Calculated properties

lonsdaleite (C) [P6$_3$/mmc], biaxial ε$_∥$ = +1%, (0001) plane; LCBOP (force field) (remark: without LO-TO splitting); top zone-centre optical mode 1292 1/cm; vs lab value: unstrained C (diamond, Fd-3m): highest zone-centre phonon 1332 cm⁻¹ (single crystal, T2g, Raman)
SnPbSi$_6$ [R3m]; PET-OMAD-S (machine-learned potential) (remark: without LO-TO splitting); top zone-centre optical mode 446 1/cm
BaPbTi$_2$O$_6$ [P4mm]; PBE (remark: without LO-TO splitting); top zone-centre optical mode 737 1/cm
Cs$_2$PbSnI$_6$ [P4/m]; PBEsol (remark: without LO-TO splitting); top zone-centre optical mode 113 1/cm
GaP [P6$_3$mc], at the lattice parameters of InP; LDA (remark: without LO-TO splitting); top zone-centre optical mode 280 1/cm; vs lab value: unstrained GaP (zincblende, F-43m): highest zone-centre phonon 365 cm⁻¹ (quoted experimental phonon frequency)
Al$_4$Sb$_3$As [P3m1]; PET-MAD-S 1.6 (machine-learned potential) (remark: without LO-TO splitting); top zone-centre optical mode 352 1/cm
LiMgSb [P4/nmm]; optB88-vdW (remark: without LO-TO splitting); top zone-centre optical mode 362 1/cm
SnO$_2$ [P4$_2$/nmc], at the lattice parameters of ZrO$_2$; PBE (remark: without LO-TO splitting); top zone-centre optical mode 673 1/cm; vs lab value: unstrained SnO2 (rutile, P42/mnm): highest zone-centre phonon 782 cm⁻¹ (single crystal, B2g, Raman active)
MnB$_2$ [P6/mmm]; r²SCAN (remark: not the ground state; doubtful; without LO-TO splitting); top zone-centre optical mode 644 1/cm
CdHgTe2 [P-4m2]; PET-MAD-S 1.6 (machine-learned potential) (remark: without LO-TO splitting); top zone-centre optical mode 142 1/cm
Ta$_2$CuNiAl$_8$ [P4/mmm]; EAM (force field) (remark: without LO-TO splitting); top zone-centre optical mode 298 1/cm
Si$_2$CGe [I$\bar{4}$2d], biaxial ε$_∥$ = -1.5%, (100) plane; PET-OMat-S (machine-learned potential) (remark: without LO-TO splitting); top zone-centre optical mode 707 1/cm